Calculated properties

CdSe [Fm-3m]
functional: PET-MAD-S 1.6 (machine-learned potential)
remark: without LO-TO splitting
highest-frequency Γ mode without LO–TO splitting: 96 1/cm
expt.: CdSe (wurtzite, P63mc): zone-centre TO phonon = 169.1 cm⁻¹ (A1, Raman)

trigonal Ca₂MgSe₃ [No. 164]
functional: vdW-DF3-opt2
remark: without LO-TO splitting
highest-frequency Γ mode without LO–TO splitting: 285 1/cm

monoclinic WV₂C₃ [No. 8]
functional: PET-MAD-S 1.6 (machine-learned potential)
remark: without LO-TO splitting
highest-frequency Γ mode without LO–TO splitting: 696 1/cm

rhombohedral SnGe₃O₆ [No. 146], under 1 GPa
functional: optB88-vdW
remark: without LO-TO splitting
highest-frequency Γ mode without LO–TO splitting: 604 1/cm

cubic NiLi [No. 221]
functional: PBEsol
remark: without LO-TO splitting
highest-frequency Γ mode without LO–TO splitting: 452 1/cm

trigonal InTe (indium monotelluride) [No. 164]
functional: PET-MAD-S 1.6+D3(BJ) (machine-learned potential)
remark: without LO-TO splitting
highest-frequency Γ mode without LO–TO splitting: 205 1/cm

tetragonal AgZnSbO₄ [No. 82]
functional: PBEsol
remark: without LO-TO splitting
highest-frequency Γ mode without LO–TO splitting: 709 1/cm

hexagonal Na₃Ca₃P₂Sb [No. 189]
functional: r2SCAN
remark: without LO-TO splitting
highest-frequency Γ mode without LO–TO splitting: 248 1/cm

trigonal CsPbInCl₆ [No. 149]
functional: PBEsol
remark: without LO-TO splitting
highest-frequency Γ mode without LO–TO splitting: 256 1/cm

orthorhombic TiRu₅ [No. 65]
functional: MACE-MPA-0 (machine-learned potential)
remark: without LO-TO splitting
highest-frequency Γ mode without LO–TO splitting: 192 1/cm

triclinic ZnAl₂SeTe₃ [No. 1], uniaxial [001] strain of -2.25%
functional: PBEsol
remark: without LO-TO splitting
highest-frequency Γ mode without LO–TO splitting: 346 1/cm

tetragonal TaTiN [No. 129]
functional: HSE06
remark: without LO-TO splitting
highest-frequency Γ mode without LO–TO splitting: 556 1/cm

thortveitite-type scandium disilicate, -2.4% equibiaxial strain in (001)
functional: PBEsol
remark: without LO-TO splitting
highest-frequency Γ mode without LO–TO splitting: 1160 1/cm

monoclinic Tl₂SnZn₂Te₄ [No. 12], constrained to the Cs₂SnZn₂Te₄ lattice
functional: HSE06
remark: without LO-TO splitting
highest-frequency Γ mode without LO–TO splitting: 176 1/cm

tetragonal Ti₅Zn [No. 123]
functional: PET-OMAD-S (machine-learned potential)
remark: doubtful: it relaxed to a cell whose proportions differ from the given one's by over 8%; without LO-TO splitting
highest-frequency Γ mode without LO–TO splitting: 224 1/cm

BaB2PbO6 [R-3]
functional: HSE06
remark: without LO-TO splitting
highest-frequency Γ mode without LO–TO splitting: 1234 1/cm

hexagonal Zr₂Se [No. 194]
functional: r2SCAN
remark: without LO-TO splitting
highest-frequency Γ mode without LO–TO splitting: 243 1/cm

orthorhombic LaLuSe₃ [No. 62]
functional: PBEsol
remark: without LO-TO splitting
highest-frequency Γ mode without LO–TO splitting: 206 1/cm

ilmenite-type zinc metastannate, uniaxial [0001] strain of +3.6%, laterally clamped
functional: rigid-ion Morse (force field)
remark: without LO-TO splitting
highest-frequency Γ mode without LO–TO splitting: 726 1/cm

hexagonal Ni₆GeSi₂ [No. 174]
functional: PBEsol
remark: without LO-TO splitting
highest-frequency Γ mode without LO–TO splitting: 400 1/cm

corundum-type gallium oxide, uniaxial [11̄00] strain of +1.5%
functional: PBEsol
remark: without LO-TO splitting
highest-frequency Γ mode without LO–TO splitting: 668 1/cm
expt.: Ga2O3 (corundum, R-3c): highest zone-centre phonon = 686.7 cm⁻¹ (film, Raman scattering)

monoclinic F (fluorine) [No. 12]
functional: HSE06+D3
remark: without LO-TO splitting
highest-frequency Γ mode without LO–TO splitting: 1099 1/cm

CsKPdGe2 [P-6m2]
functional: HSE06
remark: without LO-TO splitting
highest-frequency Γ mode without LO–TO splitting: 399 1/cm

cubic Ni₃PtN [No. 221]
functional: MACE-MPA-0 (machine-learned potential)
remark: without LO-TO splitting
highest-frequency Γ mode without LO–TO splitting: 439 1/cm

chalcopyrite copper gallium diselenide, -0.5% equibiaxial strain in (100)
functional: HISS
remark: without LO-TO splitting
highest-frequency Γ mode without LO–TO splitting: 259 1/cm
expt.: unstrained CuGaSe2 (chalcopyrite, I-42d): highest zone-centre phonon = 273 cm⁻¹ (single crystal, E mode, Raman)

orthorhombic RhGeO₄ [No. 65]
functional: r2SCAN
remark: without LO-TO splitting
highest-frequency Γ mode without LO–TO splitting: 818 1/cm

tetragonal Zn₅Se₄Te [No. 119], -2% equibiaxial strain in (100)
functional: Stillinger-Weber (force field)
remark: without LO-TO splitting
highest-frequency Γ mode without LO–TO splitting: 340 1/cm

CaGaH5 [P21]
functional: PBEsol
remark: without LO-TO splitting
highest-frequency Γ mode without LO–TO splitting: 1902 1/cm

BaRu2Sn [R-3m]
functional: r2SCAN
remark: without LO-TO splitting
highest-frequency Γ mode without LO–TO splitting: 237 1/cm

tetragonal LaAgSi [No. 109], -2.4% equibiaxial strain in (001)
functional: PBEsol
remark: without LO-TO splitting
highest-frequency Γ mode without LO–TO splitting: 319 1/cm

orthorhombic WSi₃C₄ [No. 38], -3% equibiaxial strain in (001)
functional: GFN1-xTB (tight binding)
remark: without LO-TO splitting
highest-frequency Γ mode without LO–TO splitting: 787 1/cm

tetragonal Zr₂RhAu [No. 123]
functional: PET-MAD-S 1.6 (machine-learned potential)
remark: doubtful: it relaxed to a cell whose proportions differ from the given one's by over 8%; without LO-TO splitting
highest-frequency Γ mode without LO–TO splitting: 203 1/cm